First-principles data

MACE-MPA-0 (machine-learned potential) predicts that Pt3FeZr2 (space group R-3m) has a cell volume per atom of 17.1 Å³ per atom.

GGA-PBEsol predicts that Pb2ZrTiO6 (space group Pmm2) (+1% biaxial strain in the (100) plane) has a cell volume per atom of 13.7 Å³ per atom.

LAK gives ReTe2 (space group P-3m1) (remark: doubtful: it includes the strain energy of another functional's geometry) an enthalpy of formation of 0.19 eV atom⁻¹.

rev-vdW-DF2 predicts that WSnSe4 (space group P-6m2) has a ρ of 7.416 g/cc, a mean nearest-neighbor separation of 2.652 Å, a length of lattice vector a of 3.508 Å, a c-axis lattice parameter of 12.99 Å and an average Se-site bond length (3 nearest neighbors) of 2.652 Å.

GGA-PBE predicts that Ta2NbVO10 (space group Pm) (+0.75% uniaxial strain along [001]) has a length of lattice vector a of 3.950 Å, a cell parameter along the b axis of 3.791 Å, a c-axis lattice parameter of 12.89 Å, a ρ of 5.730 g/cc, a mean nearest-neighbor separation of 1.846 Å and a min. Ta–1NN distance of 1.862 Å.

GGA-PBEsol gives Al2PAs (space group R3m) (+4.5% biaxial strain in the (0001) plane) a cell volume per atom of 23.1 Å³ per atom.

In the lab, NiMn (Pm-3m) shows a = 2.97 Å (β, cubic, powder, precipitate isolated from aged Fe-Ni-Mn martensite, X-ray diffraction). GGA-PBEsol predicts that B2 NiMn has a ρ of 7.945 g/cc, a mean nearest-neighbor separation of 2.489 Å, a length of lattice vector a of 2.874 Å and an average Ni-site bond length (8 nearest neighbors) of 2.489 Å.

LDA predicts that SnNaP (space group P6_3mc) has an enthalpy of formation of -0.32 eV atom⁻¹.

PET-OMat-S (machine-learned potential) gives In3NP2 (space group Pm) (-1.6% biaxial strain in the (001) plane) an E(ε) − E(0) of 5.504 meV atom⁻¹ and a direction-averaged in-plane stress σip (positive for tension) of -2.468 GPa.

r²SCAN predicts that Sn2Cu3Ni3 (space group Pmm2) has a cell volume per atom of 13.2 Å³ per atom.

PBE+D3(BJ) predicts that SnMgO2 (space group I4mm) has a calculated bandgap of 1.88 eV.

GGA-PBEsol gives Cu2Co (space group I4/mmm) ((110) biaxial strain, ε∥ = +2%, ε⊥ = 0) a DOS near EF (about ±0.2 eV) of 0.831 states/eV per atom, an average electron speed at the Fermi level of 3.546 10⁵ m/s, a spin polarization near EF of -62.25 %, a maximum local spin moment of 1.640 Bohr magnetons, an E(ε) − E(0) of 8.283 meV atom⁻¹ and a direction-averaged in-plane stress σip (positive for tension) of 6.916 GPa.

GGA-PBEsol gives GaIn4PAs4 (space group R3m) (+2.4% uniaxial deformation along [0001], cell otherwise fixed) a mean nearest-neighbor separation of 2.567 Å, a min. P–1NN distance of 2.391 Å and a longest P bond length in the first coordination shell of 2.582 Å.

GGA-PBEsol gives SrGeCO (space group R3m) a DOS near EF (about ±0.2 eV) of 1.157 states/eV per atom and an average electron speed at the Fermi level of 1.722 10⁵ m/s.

Experimentally, WO3 (Pm-3m) has a = 3.772 Å (powder). Experimentally, WO3 (P21/c) has a density of 7.16 g/cm³. GGA-PBE gives WO3 (space group Pm-3m) a length of lattice vector a of 3.827 Å, a ρ of 6.866 g/cc, a mean nearest-neighbor separation of 1.914 Å, a min. O–1NN distance of 1.914 Å and a longest O bond length in the first coordination shell of 1.914 Å.

PET-MAD-S 1.6+D3(BJ) (machine-learned potential) predicts that ScYN2 (space group P2/m) has a cell volume per atom of 13.0 Å³ per atom.